DFT results

Calculations on trigonal ZrSiC₂ (P3m1) (biaxial ε_∥ = -1.2%, (0001) plane) with AM05 yield a volume of 13.0 Å³ per atom.
With MACE-MPA-0 (machine-learned potential), we obtain for tetragonal Cs₂BeO₂ (I4/mmm) a volume of 25.8 Å³ per atom.
With r2SCAN, we obtain for tetragonal Ti₈Hg (I4/mmm) a volume of 17.5 Å³ per atom.
With PBEsol, we obtain for Cu2Ti4SbP5 (Fmm2) a volume of 14.8 Å³ per atom.
With PBEsol, we obtain for tetragonal K₄GaBr₅ (I4) (biaxial ε_∥ = +3%, (001) plane) a volume of 35.8 Å³ per atom.
Calculations on tetragonal GaAl₂P₂As (I4̄m2) (biaxial ε_∥ = +3%, (001) plane) with r2SCAN yield a volume of 21.8 Å³ per atom.
Calculations on monoclinic Ga₂InNSb₂ (Cm) with HSEsol+SOC yield a volume of 22.7 Å³ per atom.
Calculations on monoclinic BaCaN₁₂ (Pm) with HSE06 yield a volume of 14.9 Å³ per atom.
Calculations on rhombohedral magnesium carbodiimide (R3̄m) (uniaxially strained by +1% along [0001]) with LDA yield a volume of 10.6 Å³ per atom.
Calculations on NiSnF6 (R-3) (at 10 GPa) with HSEsol yield a volume of 10.8 Å³ per atom. In experiments on NiSnF6 (R-3) at ambient pressure, the volume is 13.18 Å³/atom (diffraction).
With HSE06, we obtain for hexagonal CaVB₄ (P6/mmm) a volume of 9.5 Å³ per atom.
With optPBE-vdW, we obtain for monoclinic SrPb₂SnTe₄ (P2/m) a volume of 36.1 Å³ per atom.
Calculations on orthorhombic LaRh₂ZnIn₂ (Cccm) with PET-OMat-S (machine-learned potential) yield a volume of 20.7 Å³ per atom.
With r2SCAN+rVV10, we obtain for trigonal InGa₅Bi₆ (P3m1) (pressure: 4 GPa) a volume of 30.2 Å³ per atom.
With r2SCAN, we obtain for monoclinic Rb₂ThPbSeS₃ (Pm) a volume of 31.2 Å³ per atom.
With HSEsol+SOC, we obtain for orthorhombic BaAgZn₂Ga (Imm2) (pressure: 1 GPa) a volume of 21.8 Å³ per atom.